DFT results

YZrP2 [R-3m]
functional: r2SCAN+SOC
average DOS within approximately ±0.2 eV of the Fermi level: 0.378 states/eV per atom
average band velocity magnitude at EF: 6.393 10⁵ m/s

RbKPo [No. 119]
functional: DFT (LDA)
average volume per atom: 48 Å³ per atom

Mn2RhIn [No. 216], at the lattice parameters of Mn2CoIn
functional: DFT-PBEsol
remark: without LO-TO splitting
maximum zone-center phonon frequency (no LO-TO splitting): 262 cm-1

Ba2AlNbO6 [Fm-3m]
functional: TASK
remark: doubtful
conduction-band effective mass: 1.13 m₀

ZrRh3 [No. 166]
functional: PET-OMat-S (machine-learned potential)
average volume per atom: 15 Å³ per atom
observed: ZrRh3 (Pm-3m): volume 15.14 Å³/atom (diffraction)

CrIn4 [No. 229]
functional: DFT-PBEsol
average DOS within approximately ±0.2 eV of the Fermi level: 0.185 states/eV per atom

palladium monogermanide [No. 198]
functional: DFT (LDA)
average volume per atom: 15 Å³ per atom
observed: PdGe (Pnma): volume 15.75 Å³/atom (diffraction)

Sc2Te [No. 139]
functional: optB86b-vdW
average volume per atom: 22 Å³ per atom

LuAgO [No. 129]
functional: MACE-MPA-0 (machine-learned potential)
average volume per atom: 17 Å³ per atom

Ga3Al5Sb8 [R3m]
functional: DFT-r2SCAN
average volume per atom: 29 Å³ per atom

BaHgF4 [No. 123]
functional: HSE12s
calculated band gap: 4.6 eV

CaNbP [No. 129]
functional: DFT-HSE06
calculated band gap: 0.0 eV

ordered PbSnSe0.5STe0.5 [No. 47]
functional: DFT-PBEsol
average volume per atom: 27 Å³ per atom

ordered Hf0.25Zr0.25Ti0.5N [No. 25]
functional: DFT-r2SCAN
room-temperature resistivity: 23 μΩ-cm

Ga2Se3 [I41md], +2.4% biaxial strain in the (001) plane
functional: GW (G0W0@r2SCAN)
calculated direct band gap: 3.153 eV
observed: unstrained Ga2Se3 (α, sphalerite, F-43m): smallest direct gap 2.1 eV

ZnSc2O [No. 160]
functional: SevenNet-l3i5 (machine-learned potential)
average volume per atom: 16 Å³ per atom

monoclinic yttrium oxide, [100] axis strained uniaxially by +1.5%
functional: DFT-r2SCAN
minimum optical phonon frequency ω_min at the Γ point (imaginary modes negative): 92.84 cm-1

zirconium diselenide [No. 122]
functional: DFT-r2SCAN
static εr: 8

Ge2Si3C2 [No. 160]
functional: DFT-PBEsol
remark: without LO-TO splitting
maximum zone-center phonon frequency (no LO-TO splitting): 763 cm-1

La2CuO2 [No. 139], at the lattice parameters of La2ZnO2
functional: DFT-r2SCAN
c-axis ρe-ph at 300 K: 2908 μΩ-cm
dimensionless electron–phonon coupling λel-ph: 0.579

MgO2 [Pa-3]
functional: DFT-r2SCAN
remark: without LO-TO splitting
maximum zone-center phonon frequency (no LO-TO splitting): 910 cm-1

Co2NiCu3Sn6 [R-3]
functional: DFT-HSE06
calculated band gap: 0.0 eV

Ti3SO5 [No. 157]
functional: SCAN+rVV10
average volume per atom: 14 Å³ per atom

ordered InP0.5As0.25Sb0.25 [No. 156], -3% biaxial (0001) strain at constant perpendicular cell length
functional: MS2
calculated band gap: 0.0 eV